fluorite cadmium fluoride [#225] by PBEsol+D3(BJ) => electron effective mass 0.37 electron masses; vs measured: electron mass 0.4 m_e
tetragonal diplatinum silicide by r²SCAN => phonon-limited resistivity at 300 K 4.2 μΩ cm; vs measured: Pt2Si (I4/mmm): resistivity 35.2 μΩ cm (film, 295 K, four-point probe)
cubic Laves phase LuAl2 [#227] by r²SCAN => phonon-limited resistivity at 300 K 21.4 μΩ cm
cubic boron arsenide, +3% (001) biaxial strain by GFN1-xTB (tight binding) => electron effective mass 0.39 electron masses